Experimentally, V2AlC (P63/mmc) has a bulk modulus of 201 GPa (powder, synchrotron X-ray diffraction in diamond-anvil cell). When V2AlC MAX phase (P63/mmc) is calculated with r2SCAN, the compression modulus is 186 GPa.
When Cs2Sb3 (Fmmm) (temperature: 300) is calculated with Boltzmann equation in r2SCAN+rVV10, the mean relative phonon linewidth at room temperature (BTE, r2SCAN) is 9.00 %.
We ran r2SCAN+U on Cu₂MoO₄ (Ibam) and found that its magnetic moment per atom is 0.0 Bohr magnetons per atom.
We ran r2SCAN on Ba₂Hf₂Si₃O₁₂ (P2₁3) and found that its magnetic moment per atom is 0.0 Bohr magnetons per atom.
We ran r2SCAN+U on InV2O6 (P-1) and found that its volume per atom is 11 Å³ per atom.
We ran r2SCAN on MgV₂Ir₃Sb₃ (Imm2) and found that its calculated smallest valence-to-conduction band separation at the same k-point is 0.84 eV.
We ran r2SCAN on Ti2W3Al (R-3m) and found that its modulus of elasticity in shear is 76 GPa and its modulus of elasticity in tension is 202 GPa.
We ran ensemble Monte Carlo (on r2SCAN's valleys corrected by HSE06) on Li3InP2 (P42/nmc) and found that its relative decrease in electron velocity between the peak-velocity field and twice that field is 10 %, its electron vd,max is 1.54 10⁷ cm/s, its electric field to reach 90% of the maximum electron drift velocity is 33 kV/cm, its electron drift mobility in the field direction from Monte Carlo simulation is 720 cm² V⁻¹ s⁻¹, its electron ⟨E⟩ at 100 kV/cm is 0.305 eV and its average electron velocity over the first 50 nm at 100 kV/cm is 2.13 10⁷ cm/s.